Simulation summary

## Al₃Ga₂As₂Sb₃ (space group R3m), P = 1.5 GPa
r2SCAN+SOC results
volume: 26 Å³/atom

## Zn₃BeTe₃S (space group Cm)
WC results
volume: 24 Å³/atom

## TaBiBa₂O₆ (space group R-3), P = 10 GPa
DFT (r2SCAN) results
volume: 15 Å³/atom

## Ta₂Sc (space group Fd-3m)
DFT (r2SCAN) results
volume: 21 Å³/atom

## HfCaNa₂Te₄ (space group P2/m), P = 2 GPa
DFT (r2SCAN) results
volume: 29 Å³/atom

## ZnTiSc₂N (space group P4/mmm)
HISS results
volume: 16 Å³/atom

## Pt₃PdTe₄ (space group C2/m)
DFT (r2SCAN) results
volume: 22 Å³/atom

## GaSnAgF₆ (space group P312)
AM05 results
volume: 15 Å³/atom

## AlGa₂PSb₂ (space group P3m1)
DFT (PBEsol) results
volume: 26 Å³/atom

## Li2CdSnBr6 (space group R3), -1.5% biaxial strain in the (10-10) plane
MACE-MPA-0 (machine-learned potential) results
volume: 28 Å³/atom

## SnMgPb₃S₅ (space group R3m)
hybrid DFT (HSE06) results
volume: 24 Å³/atom

## Al2Ga2SbAs3 (space group Pmm2)
DFT-LDA results
volume: 24 Å³/atom

## LaNiRuSi2 (space group I-4m2)
r2SCAN+rVV10 results
volume: 17 Å³/atom

## NaGeP (space group P6₃mc)
revTPSS results
volume: 22 Å³/atom

## CuAgSb (space group F-43m)
hybrid DFT (HSE06) results
volume: 20 Å³/atom

## Ru₂PbO₆ (space group P-31m)
DFT (PBEsol) results
volume: 13 Å³/atom

## TiWSiGe₃ (space group C2)
PET-OMAD-S (machine-learned potential) results
volume: 15 Å³/atom

## SnPd₅P (space group P4/mmm)
HSEsol results
volume: 15 Å³/atom

## NbSi₂ (niobium disilicide) (space group P2₁/m)
DFT (r2SCAN) results
volume: 15 Å³/atom
experiment: NbSi2 (P6222): volume = 14.60 Å³/atom (diffraction)

## CaAgTeCl (space group R-3m)
PET-OMat-S+D3(BJ) (machine-learned potential) results
volume: 26 Å³/atom

## GaZnNb₄C₂ (space group P-6m2)
SevenNet-0 (machine-learned potential) results
volume: 15 Å³/atom

## Al₂PdCuZr₂ (space group C2/m)
DFT (PBEsol) results
volume: 16 Å³/atom

## AlGa₂ZnBa (space group I-4m2)
DFT (PBEsol) results
volume: 21 Å³/atom

## BaSrMg4Ag6 (space group P6/mmm), +4.5% biaxial strain in the (10-10) plane
DFT (r2SCAN) results
volume: 25 Å³/atom

## AgCu₃Ba₂O₄ (space group C2/m), P = 3 GPa
DFT (r2SCAN) results
volume: 16 Å³/atom

## L1₁-ordered CuPt, P = 3 GPa
hybrid DFT (HSE06) results
volume: 14 Å³/atom

## NbPtAl2 (space group P4/mmm)
DFT (r2SCAN) results
volume: 16 Å³/atom

## Au₅AgPt₂ (space group I4/mmm), [110] axis strained uniaxially by -3%
DFT (r2SCAN) results
volume: 17 Å³/atom

## Ga3Al2N2Sb3 (space group R3m)
HSE12s results
volume: 21 Å³/atom

## PdMgSrGe₂ (space group I-4m2)
HSE03 results
volume: 21 Å³/atom

## SnPb₃STe₃ (space group R3m), [0001] axis strained uniaxially by -1%
r2SCAN+rVV10 results
volume: 31 Å³/atom

## SnMgPb₂Te₄ (space group P4mm)
vdW-DF3-opt2 results
volume: 32 Å³/atom